Within r2SCAN+rVV10, NbO2 (#14) is found to have a calculated VBM–CBM gap of 0.39 eV. When NbO2 (I41/a) is measured, the band gap is 0.88 eV.
Within a learned potential, on a structure that the potential relaxed and DFT didn't, YCo2Tl (#51) is found to have a volume of the MLFF-optimized structure without DFT optimization of 18.03 A^3/atom, a ΔE_f with both energy and relaxation from an ML potential instead of DFT of -0.224 eV per atom and a MLIP energy above competing phases (MLIP-relaxed structure, no DFT relaxation) of 55 meV atom⁻¹.
the Ta5Re2Os8Al5 (116) surface (#139) was studied in r2SCAN, where its work function Φ equals 4.56 eV.
HfWRu (#99) was studied in r2SCAN, where its theoretical density equals 15.50 g cm⁻³, its formation energy ΔE_cp relative to the most competing phases equals 113 meV atom⁻¹, its cohesive energy equals 7.34 eV per atom and its total density of states (TDOS) at E_F equals 0.33 per eV per atom.
Within PBEsol+DMFT at 300 K with a fixed double counting, Ca8La4Ni3Ti6N18 (#12) (double counting: fixed, bands: pbesol, kelvin: 300) is found to have a smaller of the magnetic-ion shares of the valence and conduction band edge states in DMFT, taken as 0 when no gap exists or a wide band sets it of 0.00 %.
Hf6Zr3GeO20 (#111) was studied in HSE06, where its calculated VBM–CBM gap equals 5.91 eV.
CoTa2O7 (C222) was studied in r2SCAN+U+rVV10, where its net magnetic moment μ equals 0.00 μB/atom.
Co3Ru4Al (#229) was studied in r2SCAN, where its calculated VBM–CBM gap equals 0.00 eV.
NiAs-type MgTe (#194) was studied in r2SCAN+rVV10, where its theoretical density equals 4.85 g cm⁻³, its formation energy ΔE_cp relative to the most competing phases equals 23 meV atom⁻¹ and its cohesive energy equals 3.17 eV per atom. In the lab, MgTe (phase not stated) shows a density of 3.86 g/cm³ and a cohesive energy of 132 kcal/mol (four-coordinate structure).
Within r2SCAN+U, LuFe2CrO6 (#1) is found to have a largest local moment of 3.91 μB and a ferromagnetic stabilization energy relative to the lowest competing magnetic order of -148 meV per magnetic atom.
Within r2SCAN+rVV10, RhSiSe3Cl (#12) is found to have a volume per atom of 23.7 A^3/atom.
Within r2SCAN, Al2N (#141) is found to have an E_form of -0.74 eV per atom.
Within r2SCAN+rVV10, NbCo2P3 (#187) is found to have a volume per atom of 13.0 A^3/atom.
Li24MnO13(O2) (P-1) was studied in HSE06, where its calculated E_g (direct) equals 3.20 eV, its theoretical density equals 2.29 g cm⁻³ and its formation energy ΔE_cp relative to the most competing phases equals 98 meV atom⁻¹.
Within r2SCAN, MnMoO4 (#63) is found to have a volume per atom of 13.8 A^3/atom. In the lab, MnMoO4 (C2/m) shows a volume of 14.23 Å³/atom (diffraction).
Rh2Al2Bi (#156) was studied in PET-MAD, harmonic, on a structure that the potential relaxed and DFT didn't, where its MLIP-predicted lowest ω_opt(Γ) (< 0 if imaginary) equals 3 1/cm, its maximum phonon frequency at Γ from a machine-learned interatomic potential (no NAC) equals 348 1/cm, its lowest cell-doubling zone-boundary phonon frequency (MLIP, imaginary modes shown as negative) equals -9 1/cm, its largest imaginary phonon frequency from a machine-learning potential (given as negative, 0 if none) equals -9 1/cm and its maximum phonon frequency (machine-learning potential) equals 405 1/cm.
inverse spinel CuCo2O4 (#74) was studied in r2SCAN+U, where its E_form equals -1.06 eV per atom.
Within r2SCAN, Ca3N2 (#87) is found to have a theoretical density of 2.62 g cm⁻³ and a cohesive energy of 3.95 eV per atom. Experimentally, Ca3N2 (cubic, Ia-3) has a density of 2.54 g/cm³.
Within r2SCAN+rVV10, La2GeS (#123) is found to have a G-modulus of 41 GPa and an elastic modulus of 102 GPa.
CuSc2O3(TeO3) (Pca21) was studied in r2SCAN+rVV10, where its theoretical density equals 5.10 g cm⁻³, its formation energy ΔE_cp relative to the most competing phases equals 86 meV atom⁻¹ and its cohesive energy equals 5.62 eV per atom.
Within r2SCAN+U, Sr2NiRhO6 (#225) is found to have a theoretical density of 5.98 g cm⁻³ and a formation energy ΔE_cp relative to the most competing phases of 6 meV atom⁻¹.
NdTb2O5 (#166) was studied in r2SCAN (remark: 4f moments left out), where its largest local moment equals 0.29 μB, its magnetisation μ_0M equals 0.10 T, its absolute spin polarisation at the Fermi level equals 100 % and its ferromagnetic stabilization energy relative to the lowest competing magnetic order equals 6 meV per magnetic atom.
Within r2SCAN, Co10Be11Al5 (P4/mmm) is found to have a bulk modulus B_0 of 186 GPa.
Within r2SCAN, Fe2GaCrO6 (#8) is found to have a net magnetic moment μ of 0.30 μB/atom.